crystal, symmetry, system, theory, remark, result, experiment
MoMnCl5, C2/c, -, r²SCAN, doubtful, harmonic average of the effective mass of holes over crystal directions 1.930 m_e, -
Cs2ScI5, P4/mmm, -, HSE12s, -, calculated band gap 3.15 eV, -
Sc3Hf3MnTeSe, P-6, spins ferromagnetic, GGA-PBEsol, -, density of states N(E) averaged over approximately EF ± 0.4 eV 0.969 states/eV per atom; spin polarisation in the vicinity of the Fermi level -0.37 %; maximum local spin moment 0.686 μ_B, -
zinc oxide (ZnO), -, -, LDA, -, harmonic average of the effective mass of holes over crystal directions 0.449 m_e, hole mass 0.59 m_e (overall value)
HfRh5, Cmmm, -1% biaxial strain in the (001) plane, PET-OMAD-S (machine-learned potential), -, V/N 14.2 Å3/atom, -
silver indium telluride (AgInTe2), Amm2, -, SevenNet-l3i5 (machine-learned potential), without LO-TO splitting, highest phonon wavenumber at q = 0 (without LO–TO splitting) 170 cm^-1, AgInTe2 (I-42d): highest zone-centre phonon 168 cm⁻¹ (far-infrared reflectivity)
ZnCdSn4O6, Pm, at 2.5 GPa, r²SCAN, -, lattice parameter a 5.571 Å; b-axis length 4.024 Å; unit-cell parameter c 8.932 Å; volumetric mass density 6.209 g/cm3; mean nearest-neighbor separation 2.079 Å; min. Zn–1NN distance 1.919 Å, -
Hf2TiGeO8, Cmmm, -, r²SCAN, -, lattice parameter a 6.542 Å; b-axis length 6.634 Å; unit-cell parameter c 6.169 Å; volumetric mass density 7.511 g/cm3; mean nearest-neighbor separation 1.947 Å, -
Ba5Hf4S13, I4/mmm, -, r²SCAN, -, V/N 25.6 Å3/atom, -
Hf6CN2, P-31m, -1% biaxial strain in the (10-10) plane, GGA-PBEsol, -, V/N 15.2 Å3/atom, -
Pb2HgS2Br2, C2/m, -, rev-vdW-DF2, -, average of the 6 shortest interatomic distances from the Br site 3.375 Å, -
silver(III) oxide (Ag2O3), Fdd2, +2.25% shear strain between [010] and [001], r²SCAN, -, calculated smallest direct gap 0.813 eV, -